When B20 cobalt monosilicide is calculated with SevenNet-l3i5 (machine-learned potential), the E_f is -0.6 eV/atom. In experiments on it, the formation enthalpy is -100 kJ/mol (298 K).
We ran DFT-PBE on cubic AuBi₂ (Fm3̄m) and found that its average Fermi velocity is 12.63 10⁵ m/s.
When the tetragonal AgCuSn(001) surface (I4/mmm) (19.9 Å film) is calculated with DFT-PBEsol, the E_vac − E_F is 4.6 eV.
When the orthorhombic TiGaSb(100) surface (Fdd2) (5.3 Å film) is calculated with PET-OMat-S (machine-learned potential), the surface formation energy is 0.6 J m⁻².
We ran DFT-PBE on CsAuSe (Cmcm) and found that its a is 7.352 Å, its cell length b is 8.794 Å and its unit cell dimension c is 7.349 Å. Experimentally, it has a = 7.165, b = 8.625, c = 6.862 Å (diffraction, on the paper's own axes).
We ran DFT-PBE on the (100) surface of LaPt2Si2 (P4/nmm) (4.3 Å film) and found that its surface formation energy is 1.2 J m⁻².
When a freestanding sheet of rhombohedral SnBiInTe₄ (R3m) (2 layers) is calculated with DFT-r2SCAN, the calculated lowest direct bandgap is 0.513 eV.
We ran DFT-PBE on In substituting for Sc in Sc2GaN3 (P-3m1) (1 in 8) and found that its calculated widest gap in the density of states around E_F is 1.144 eV and its calculated ε(lowest unoccupied) − ε(highest occupied) is 1.144 eV.
When K2MnTe2 (Ibam) is calculated with mBJ, the total magnetic moment per atom is 1.0 Bohr magnetons per atom.
We ran PET-OMat-S (machine-learned potential) on Ca2CrReO6 (Fm-3m) and found that its bulk modulus B_0 is 172 GPa.
We ran PBE0@PBE on a freestanding sheet of monoclinic In₅GaTe₃Se₃ (Cm) (2 layers) and found that its calculated lowest direct bandgap is 2.242 eV.
We ran DFT-PBE on As_O (next to 1 Hf and 2 Ru) in orthorhombic HfRu₂IrO₈ (Immm) (1 in 16) (remark: doubtful: it includes the strain energy of another functional's geometry) and found that its ΔE_sub is 4.9 eV.
When monoclinic ordered Hf₀.₅Ti₀.₅O₂ (P2₁) is calculated with DFT-PBEsol, the mean atomic volume is 10 Å³ per atom.
When orthorhombic HfZrNbN₃ (Fmm2) is calculated with PET-MAD-S 1.6 (machine-learned potential), the mean atomic volume is 12 Å³ per atom.
When the tetragonal HfSi₄C₅(100) surface (I4̄) (7.1 Å film) is calculated with DFT (LDA), the ionisation energy is 5.4 eV.
When triclinic Ga₆As₃PN₂ (P1) is calculated with DFT-PBEsol, the average distance between As and its 4 nearest neighbours is 2.440 Å.
We ran DFT-PBEsol on the alpha-molybdenum disilicide(100) surface (6.4 Å film) and found that its E_vac − E_F is 4.8 eV. In experiments on MoSi2 (I4/mmm), the work function is 4.73 eV.
When filled skutterudite LaFe₄P₁₂ is calculated with DFT-PBEsol, the mean density of states in a window of roughly ±0.4 eV centred on E_F is 0.290 states/eV per atom.
We ran DFT-PBEsol on a (001) film of MoPt2 (about 12 Å thick, with Ni for the outermost Pt) and found that its E_vac − E_F is 5.2 eV.
We ran EAM (force field) on face-centered cubic platinum and found that its G_VRH is 62.15 GPa, its Young's modulus E in the Hill approximation is 173.6 GPa, its stiffness matrix element C11 is 341.9 GPa, its stiffness matrix element C12 is 250.1 GPa, its stiffness matrix element C44 is 76.11 GPa and its ν (Hill average) is 0.397. As measured, it has a shear modulus of 61 GPa (polycrystal, 291 K, pure, cast), a Young's modulus of 173 GPa (fcc), a C11 of 346.7 GPa (cubic, single crystal), a C12 of 250.7 GPa (cubic, single crystal), a C44 of 77 GPa (extrapolated to 0 K) and a Poisson's ratio of 0.39 (298 K).
When the (11-20) surface of Sr2N (R-3m) (7.6 Å film) is calculated with DFT (LDA), the EA is 1.0 eV.
When Al3GaP4 (P-43m) is calculated with DFT (LDA), the maximum zone-centre vibrational frequency of the computational cell is 443.8 cm⁻¹ and the E_mix (ref. GaP and AlP, both F4̄3m) is 2.339 meV per atom.
When monoclinic In₃Ga₃P₂Sb₄ (Cm) is calculated with DFT-PBE, the mean atomic volume is 30 Å³ per atom.
We ran DFT-PBE on a (101) thin film of Sr-122 (SrFe₂As₂) (about 8 Å thick) (remark: doubtful) and found that its mean density of states in a window of roughly ±0.2 eV centred on E_F is 0.899 states/eV per atom.